Substitutional Rh on the Sn site in chalcopyrite cadmium tin arsenide (1-in-8 replacement) was studied in r2SCAN, where its theoretical widest gap near the Fermi level equals 0.232 eV and its theoretical gap between filled and empty levels equals 0.000 eV. In the lab, undoped CdSnAs2 (chalcopyrite, I-42d) shows a band gap of 0.26 eV (298 K).
ordered In$_{0.75}$Al$_{0.25}$P$_{0.875}$Sb$_{0.125}$ (R3m) was studied in LC-ωPBE, where its theoretical widest gap near the Fermi level equals 4.388 eV and its theoretical gap between filled and empty levels equals 4.388 eV.
3R-copper aluminum oxide was studied in HSE06, where its theoretical widest gap near the Fermi level equals 3.496 eV and its theoretical gap between filled and empty levels equals 3.496 eV.
Within HSE06, substitutional Te on the S site (site 1 of 4) in ordered In$_{0.75}$Ga$_{0.25}$S (P2/m) (1-in-16 replacement) is found to have a theoretical widest gap near the Fermi level of 2.046 eV and a theoretical gap between filled and empty levels of 2.046 eV.
Substitutional Mn on the Cu site in stannite Cu$_{2}$CdGeTe$_{4}$ (1-in-8 replacement) was studied in HSE06 (remark: doubtful: the moment doesn't fit the electron count, so bands are partly filled on this k-mesh), where its theoretical widest gap near the Fermi level equals 0.492 eV, its theoretical gap between filled and empty levels equals 0.000 eV, its net spin moment of the cell equals 4.75 μB and its largest spin moment on one atom equals 4.549 μB.
Within HSE06, substitutional Cd on the Al site in GaAlS$_{2}$Se (Cm) (1-in-6 replacement) is found to have a theoretical widest gap near the Fermi level of 1.957 eV, a theoretical gap between filled and empty levels of 0.717 eV, a net spin moment of the cell of 1 μB and a largest spin moment on one atom of 0.494 μB.
Substitutional Te on the Nb site in tetragonal yttrium niobate (10% Te-doped) was studied in HSE06, where its theoretical widest gap near the Fermi level equals 2.329 eV, its theoretical gap between filled and empty levels equals 1.563 eV, its net spin moment of the cell equals 1 μB and its largest spin moment on one atom equals 0.170 μB. Measurements on undoped YNbO4 (C2/c) find a band gap of 4.4 eV (transmittance).
Within vdW-DF3-opt1, calcium lead sulfide (CaPb$_{4}$S$_{5}$) (I4/m) is found to have a theoretical widest gap near the Fermi level of 1.139 eV and a theoretical gap between filled and empty levels of 1.139 eV.